Simulation summary

1. rock-salt GaAs: LDA bulk elastic modulus 84 GPa; vs experiment: GaAs (F-43m): bulk modulus 75.3 GPa (293 K)
2. BiSbSSe<sub>2</sub> [Pm]: LDA bulk elastic modulus 47 GPa
3. BaAuGa<sub>2</sub> [Cmcm]: PET-MAD-S 1.6 (machine-learned potential) bulk elastic modulus 54 GPa
4. V<sub>2</sub>Fe<sub>3</sub>Pt<sub>3</sub> [C222]: MACE-MPA-0 (machine-learned potential) bulk elastic modulus 195 GPa
5. Ti<sub>3</sub>AlC [Pm-3m]: MACE-MPA-0 (machine-learned potential) bulk elastic modulus 158 GPa; vs experiment: bulk modulus 140.4 GPa (powder)
6. MgGaAlSe<sub>2</sub>TeS [P1]: HSE06 bulk elastic modulus 49 GPa
7. MgHgZn2Se3S [Cm]: SevenNet-l3i5 (machine-learned potential) bulk elastic modulus 51 GPa
8. Co<sub>5</sub>Al [P-62m]: EAM (force field) bulk elastic modulus 159 GPa